First-principles data

According to HISS, orthorhombic Li3VSe2Te2 (space group No. 35) has an aggregate shear-wave velocity VS of 1.212 km/s and a Debye characteristic temperature from elastic data of 125.9 K.
At the r²SCAN+D3(BJ)-ATM level, monoclinic Y4In2O9 (space group No. 8) shows a computed bandgap of 2.82 eV.
According to HSE06, cubic IrPt3Si8 (space group No. 221) has an E_form of -0.58 eV/atom.
According to r²SCAN+rVV10, monoclinic SnGeSe3 (space group No. 14) has a computed bandgap of 1.05 eV.
At the LDA level, orthorhombic Cu2In (space group No. 63) (+1.5% biaxial strain in the (001) plane) shows a density of electronic states g(E) within roughly 0.2 eV on either side of the Fermi level of 0.264 states/eV per atom, an E_strained − E_unstrained of 2.482 meV/atom and an average in-plane stress (tensile positive) of 1.930 GPa.
According to PBEsol, hexagonal V4ZnC2P (space group No. 187) has an elastic stiffness c33 of 312.2 GPa, an elastic stiffness c44 of 146.0 GPa, a ν (Hill average) of 0.224, a longitudinal wave speed cL in a polycrystal of 7.865 km/s, an aggregate shear-wave velocity VS of 4.691 km/s and a Debye characteristic temperature from elastic data of 690.3 K.
According to PBEsol, orthorhombic HfTiCN (space group No. 31) has a bulk resistivity at room temperature of 28.0 μΩ-cm.
According to PBEsol, trigonal copper indium sulfide (space group No. 156) has a computed bandgap of 0.00 eV. Experimentally, CuInS2 (chalcopyrite, I-42d) has a band gap of 1.5 eV (298 K).
At the PBEsol level, RuAl (space group Cmme) shows a density of electronic states g(E) within roughly 0.2 eV on either side of the Fermi level of 1.002 states/eV per atom.
At the PBEsol level, B20 RuGe (+0.5% uniaxial strain along [110]) (remark: doubtful: the gap is so narrow that the bands may be crossed or inverted) shows a computed bandgap of 0.12 eV. When unstrained RuGe (B20 cubic, P213) is measured, the band gap is 0.15 eV (ceramic, electrical resistivity).
According to SOGGA11, OsPt5 (space group Cmmm) has an E_form of 0.07 eV/atom.
At the HSE06 level, orthorhombic Sc2TiO (space group No. 65) shows a mean atomic volume of 16.0 Å³ per atom.